Computed values

Formula; Space group; System; Method; Result; lab value
GeNa2Se3; P2_1/c, monoclinic; -; r²SCAN+rVV10; "density 3.80 g/cm³; energy above competing phases -7 meV/atom; cohesive energy 3.30 eV/atom"; GeNa2Se3 (monoclinic, second modification): density = 3.72 g/cm³ (calculated from lattice parameters, X-ray)
Be5Ge2Si3N10; C222; -; r²SCAN; formation energy -1.14 eV per atom; -
(001)-oriented HfSc2Te2 surface; I4/mmm, tetragonal; -; r²SCAN+rVV10; work function 4.40 eV; -
Hf3TiWC4; Cm; -; r²SCAN; magnetic moment 0.00 μB per atom; -
Al4CuF16H15N4; P1, triclinic; -; r²SCAN+rVV10; "hole self-trapping energy 1.59 eV; depth of the self-trapped hole's level 3.53 eV"; -
CCaO4Pa2; R-3m, rhombohedral; -; r²SCAN; volume 14.4 Å³ per atom; -
CoScTe; F-43m; -; r²SCAN; "shear modulus 74 GPa; Young's modulus 184 GPa"; -
OsSiSr; P4/nmm, tetragonal; -; r²SCAN+rVV10; magnetic moment 0.00 μB per atom; -
lead-tin yellow type I (Pb2SnO4); P4_2/mbc, tetragonal; (110) surface; r²SCAN; ionization energy 4.96 eV; -
B6Ba3Ca2N12Na2Sr3; R-3m, rhombohedral; pH: 7; a Pourbaix diagram (r²SCAN, with tabulated energies of ions and oxides); "driving force to decompose in water at pH 7 and 1.23 V 3.21 eV per atom; share of its atoms other than O and H that dissolve or leave as gas at pH 7 and 1.23 V 100 %; volume of the solids with oxygen that it turns into at pH 7 and 1.23 V, over its own 0.0"; -
NNbO7Rb4Sr2Zr; Pc, monoclinic; -; an estimate of Ce³⁺'s light (r²SCAN+U ΔSCF and a learned potential's force constants, scaled to measurement); estimated energy of Ce³⁺'s 5d-4f emission 1.77 eV; -
SrZr2N3; P-3m1; (01-13) surface; r²SCAN; surface energy 1.23 J/m²; -
PbScHf3Ta2Sb3S18; P321; -; r²SCAN; volume 27.3 Å³ per atom; -
Cu2S4Ta; I-42m, tetragonal; -; r²SCAN+D4; bulk modulus 27 GPa; -
Bi7Se11; R-3m, rhombohedral; -; optB88-vdW; volume 29.6 Å³ per atom; -
(001)-oriented N29Ti22 surface; C2/m, monoclinic; slab: large; RPBE; adsorption energy of Cl by RPBE 0.14 eV; -
N5RbTi4; R-3m, rhombohedral; -; r²SCAN; volume 11.1 Å³ per atom; -
La24AcAs23; I422; -; r²SCAN+rVV10; volume 26.7 Å³ per atom; -
mercury(II) iodide nitrate; Pnma, orthorhombic; -; r²SCAN+D4; magnetic moment 0.00 μB per atom; -
CsGaSb2; P4_2/mnm, tetragonal; -; HSE06; "theoretical least direct gap 1.84 eV; theoretical band gap with spin-orbit coupling 1.61 eV"; -
VAg6Al2; I4/mmm; -; r²SCAN; "largest atomic moment 0.93 μB; magnetisation 0.00 T; size of the spin polarisation at Fermi level 0.00 %; lead of parallel spins over the best other order -23 meV per magnetic atom"; -
NaOH·H2O; P2_1/c, monoclinic; -; HSE06; theoretical least direct gap 5.99 eV; -
Ge9Si2Sn2; P222_1, orthorhombic; -; HSEsol; theoretical band gap 1.17 eV; -
Ca2MnO3; P-3m1, trigonal; -; r²SCAN; "density 3.99 g/cm³; energy above competing phases 37 meV/atom; cohesive energy 5.40 eV/atom"; -
Ba4SrH4(CN2)3; C2/m; -; HSE06; theoretical band gap 3.97 eV; -
As2C2TaTi2; P-3m1, trigonal; -; r²SCAN; magnetic moment 0.00 μB per atom; -
Cu11Hg6BeAlSn5Te24; P1; -; HSE06; formation energy -0.29 eV per atom; -
5H-barium iridium trioxide; -; -; r²SCAN; formation energy -1.79 eV per atom; -
BCuSSe; Pna2_1, orthorhombic; -; r²SCAN; "shear modulus 62 GPa; Young's modulus 157 GPa"; -
Bi18GdSb5Se36; Pm, monoclinic; -; r²SCAN+rVV10; theoretical band gap 0.94 eV; -
L10 AgPd; -; -; r²SCAN; formation energy -0.06 eV per atom; -
K2Hf6N3S6; P-31m; -; r²SCAN; bulk modulus 82 GPa; -